Simulation summary

* SnSSe in Cm: PBE+D3(BJ) lattice constant a 13.00 Å, lattice constant b 7.506 Å, lattice constant c 5.921 Å, density 5.282 g/cm³, mean distance to the nearest neighbour 2.638 Å, β of the conventional cell 90.29 °
* nickel germanide NiGe in R3̄m, #166, (112̄0) facet, film thickness 5.6 Å: DFT-LDA work function 4.52 eV
* (112̄0)-oriented ScTe₂Sb₃Se surface in R3m, #160, film thickness 8.3 Å: DFT (PBE) (remark: doubtful: the gap is so narrow that the bands may be crossed or inverted) calculated band gap 0.05 eV
* cadmium zinc telluride Cd₂ZnTe₃ in Cmc2₁, #36: DFT (PBEsol) calculated smallest direct gap 0.771 eV
* ordered PtAl₀.₂₅Ga₁.₇₅ in P4̄3m, #215, zinc-on-gallium substitution (site 2 of 3), 1 out of 28: PET-MAD-S 1.6 (machine-learned potential) substitution energy 0.24 eV
* CdZnSiO₄ in I2₁2₁2₁, #24, phosphorus-on-oxygen substitution (site 2 of 2), 1 out of 16: DFT (PBEsol) substitution energy 5.14 eV
* (001)-oriented intermetallic Ni₃Sn₄ surface in C2/m, #12, film thickness 15.3 Å: PW91 density of states within about 0.2 eV of the Fermi level 0.587 states/eV per atom
* InBGaAl2P5 in R3m: r2SCAN+rVV10 hole mass (harmonic mean over directions) 0.343 m_e
* BCT-ZnO, indium-on-zinc substitution, 1 out of 16: DFT (PBEsol) lattice constant a 5.574 Å, lattice constant c 3.275 Å, mean distance from the doped site to its 4 nearest neighbours 2.090 Å, change in volume per atom 2.516 %
* niobium tungsten silicide NbWSi₄ in Cmmm, #65, (010) facet, film thickness 4.0 Å: r2SCAN+rVV10 work function 4.54 eV
* (100)-oriented intermetallic Ga₂AlBi₃ surface in I4̄m2, #119, film thickness 9.0 Å: DFT (PBE) (remark: doubtful: it includes the strain energy of another functional's geometry) surface energy 0.32 J/m²
* (0001)-oriented C40 NbSi₂ surface in P6₂22, #180, film thickness 6.6 Å: r2SCAN meta-GGA work function 4.09 eV [experiment: NbSi2 (P6222): work function = 4.34 eV]
* lead zirconium titanium oxide Pb₂ZrTiO₆ in I4mm, #107, vanadium-on-zirconium substitution, 1 out of 4: r2SCAN meta-GGA net spin moment of the cell 1 μB, largest spin moment on one atom 0.957 μB
* CdHgBeTe3 in P3m1, (11-20) surface, 4.5 Å film: HSE06@PBE electron affinity 3.25 eV
* (001)-oriented FeSi-type RuGe surface, film thickness 7.2 Å: r2SCAN+rVV10 (remark: doubtful: it includes the strain energy of another functional's geometry) surface energy 2.07 J/m²
* Y4Ge3 in I-43d, As substituting for Ge, 16.7% As: DFT (PBEsol) density of states within about 0.4 eV of the Fermi level 0.591 states/eV per atom
* thenardite (Na₂SO₄) in Fddd, #70, (010) facet, film thickness 7.3 Å: HSE03 electron affinity 1.84 eV
* L21 MnFe₂Si: DFT (PBEsol) volume 10.6 Å³ per atom [experiment: volume = 10.92 Å³/atom (diffraction)]
* In₂AlGaP₃As in Cm, #8: MACE-MPA-0 (machine-learned potential) volume 24.3 Å³ per atom
* LaFe2AsN in Cmcm, (100) surface, 3.8 Å film: DFT (PBEsol) (remark: doubtful) density of states within about 0.2 eV of the Fermi level 0.769 states/eV per atom
* iron telluride FeTe in Cmme, #67, gallium-on-iron substitution, biaxial ε_∥ = -2.4% on (001), doping level 1/16: r2SCAN meta-GGA density of states within about 0.4 eV of the Fermi level 0.572 states/eV per atom, spin polarisation near the Fermi level -7.52 %, net spin moment of the cell 2.375 μB, largest spin moment on one atom 2.781 μB
* PtPdSe₃S in P2₁, #4: rev-vdW-DF2 lattice constant a 5.815 Å, lattice constant b 5.679 Å, lattice constant c 7.892 Å, density 7.272 g/cm³, mean distance to the nearest neighbour 2.378 Å, β of the conventional cell 91.21 °
* Mg2Zn2S3Se in P3m1, As substituting for Se, 1 in 4: HSEsol calculated widest gap near the Fermi level 2.158 eV, calculated gap between filled and empty levels 0.000 eV
* ordered InP₀.₅As₀.₅ in Cm, #8: revPBE (remark: doubtful: it includes the strain energy of another functional's geometry) formation energy -0.24 eV per atom